* Al1 I3 (P2₁/c, monoclinic): BEEF-vdW volume per atom 50 Å^3/atom [measured: volume = 41.17 Å³/atom (diffraction)]
* C15 LaRh2 (Fd-3m): DFT (PBEsol) volume per atom 18 Å^3/atom [measured: volume = 18.49 Å³/atom (diffraction)]
* stibnite-type Bi₂S₃: r²SCAN+rVV10 volume per atom 25 Å^3/atom [measured: volume = 24.91 Å³/atom (diffraction)]
* Ag1 Bi1 P2 Se6 (R3̄, rhombohedral): vdW-DF-cx volume per atom 25 Å^3/atom [measured: volume = 25.30 Å³/atom (293 K, diffraction)]